Calculated properties

With MACE-MPA-0 (machine-learned potential), we obtain for Zr4Si2CN (P-3m1) (-1.5% biaxial strain in the (0001) plane) a lowest ω_opt(Γ) (< 0 if imaginary) of 83.45 cm^-1.

Calculations on 4H-Ge (P63/mmc) (+2.4% biaxial strain in the (11-20) plane) with r²SCAN yield a lattice parameter a of 4.068 angstrom, a unit cell dimension c of 13.46 angstrom, a ρ_calc of 5.085 g/cm^3, a mean nearest-neighbour (NN) spacing of 2.475 angstrom, a shortest Ge–neighbor distance in the first coordination shell of 2.475 angstrom and a largest Ge–ligand distance in the first coordination shell of 2.522 angstrom. Experimentally, unstrained Ge (4-layer polytype, P63/mmc) has a = 3.99, c = 13.107 Å (powder X-ray diffraction refinement). Experimentally, unstrained Ge (fcc, Fd-3m) has a density of 5.32 g/cm³ (293 K).

With PBEsol, we obtain for CaRuAs (P-6m2) a cell volume per atom of 20.7 Å3/atom.

Calculations on NiGaO3 (P63/mmc) with HSE06 (remark: doubtful: the run may have ended in a false, metastable or unconverged electronic or spin state) yield a lowest ω_opt(Γ) (< 0 if imaginary) of -1231 cm^-1.

Calculations on NaRhTe2 (R3m) with HSE06 yield a calculated minimum direct band gap of 1.190 eV.

Calculations on V3MoS5Se3 (P3m1) (on the lattice of W3MoS5Se3) with PBEsol+DMFT yield a largest local d moment surviving at long times in the paramagnet of 0.518 μB, a largest unscreened (instantaneous) d-shell local moment of 1.837 μB and a quasiparticle mass enhancement of 1.510.

Calculations on RbCd4P2As (R-3m) (+1% biaxial strain in the (0001) plane) with r²SCANh yield a cell volume per atom of 26.3 Å3/atom.

With LMBJ, we obtain for AgAlTe2 (I-42d) (+1.6% biaxial strain in the (110) plane, other dimensions held) a calculated minimum direct band gap of 1.854 eV. In experiments on unstrained AgAlTe2 (chalcopyrite, I-42d), the band gap is 2.27 eV (direct).